PBEsol run on LaRhGa3 in I4mm finished: volume per atom = 19.3 Å³/atom
GFN1-xTB (tight binding) run on 3C-silicon carbide finished: volume per atom = 11.3 Å³/atom [observed: volume = 10.35 Å³/atom (diffraction)]